Simulation summary

Na2Ni3O5 in P-1
functional: r²SCAN+U
B_0: 131 GPa

Ga4As2O9 in Pbam
functional: r²SCAN, of the electrons alone, at long wavelengths
refractive index n: 1.936
birefringence Δn: 0.028

La2Zn2O5 (021) surface in Cc
functional: r2SCAN
surface formation energy: 0.95 J/m^2

EuInN (110) surface in P4/nmm
functional: r2SCAN
workfunction: 2.97 eV

UAu4 (121) surface in I4/m
functional: RPBE
energy of adsorption of OH (GGA-RPBE): -1.26 eV

Cd2Sn2Sb3As (31-1) surface in C2
functional: r2SCAN
surface formation energy: 0.43 J/m^2

Ba2BiNbO6 in R-3
functional: r2SCAN
mean atomic volume: 15.8 Å3/atom

YbMg in Pm-3m
functional: r2SCAN
formation energy: -0.10 eV atom⁻¹

Co3Pd5 in P4/mmm
functional: r2SCAN
shear modulus: 65 GPa
modulus of elasticity: 175 GPa

Nd3ErO6 in R-3
functional: r2SCAN
mean atomic volume: 16.5 Å3/atom

ZrRh in Cmcm, (101) surface
functional: r2SCAN
workfunction: 3.78 eV

Hg24Cd7RuSe32 in P1
functional: r²SCAN+rVV10
mean atomic volume: 28.6 Å3/atom

CdBeS2 in Pna2_1, start: r²SCAN
functional: GW (G₀W₀@r²SCAN)
calculated E_gap: 4.03 eV

SbSi2Te4 in C2/m
functional: r²SCAN+rVV10
net magnetic moment μ: 0.00 μB per atom

strontium arsenate (Sr3(AsO4)2) in R-3m
functional: DD-r²SCANH with spin-orbit coupling
offset of the lowest direct gap above the band gap computed with DD-r²SCANH: 0.07 eV

Mn24SnSi7O32F16 in Cm
functional: r²SCAN+U
ρ: 4.16 g/cm^3
energy above the convex hull of competing phases: 17 meV/atom

Au6InAl2 (111) surface in C2/c
functional: r²SCAN+rVV10
workfunction: 4.75 eV

SiSe2 in Ibam
functional: HSE06+D3
mean atomic volume: 26.3 Å3/atom
lab value: volume = 28.28 Å³/atom (diffraction)

CaBiVO5 in Pbca
functional: r²SCAN+U
mean atomic volume: 14.8 Å3/atom
lab value: volume = 14.78 Å³/atom (diffraction)

HgS2 in Pbca, spin-restricted
functional: HSE06
mean atomic volume: 25.8 Å3/atom

NdCo2Ge2 (001) surface in I4/mmm
functional: r2SCAN
adsorption energy E_ads of H at the r2SCAN level: -0.278 eV
CO adsorption energy (r2SCAN): -1.47 eV
E_ads(H) − E_ads(CO) (r²SCAN): 1.19 eV

MnAl4 in I4/m
functional: r2SCAN
ρ: 3.65 g/cm^3
energy above the convex hull of competing phases: 36 meV/atom
cohesive energy: 3.67 eV atom⁻¹
electronic DOS g(E_F): 0.44 per eV per atom
lab value: MnAl4 (phase not stated): density = 3.624 g/cm³ (X-ray)

BiMg2O2(PO4) in Cmcm
functional: r2SCAN
elongation of the equilibrium morphology: 1.219
flatness of the equilibrium crystal shape: 1.03
percentage of total facet area from the dominant form in the equilibrium morphology: 60 %
area-averaged γ of the equilibrium crystal shape (ECS): 0.90 J/m^2
nanoparticle formation energy (size 5 nm): -2.404 eV atom⁻¹
ECS sphericity: 0.91

Pb2Bi2Se5 in P-3m1
functional: r²SCAN+rVV10
net magnetic moment μ: 0.00 μB per atom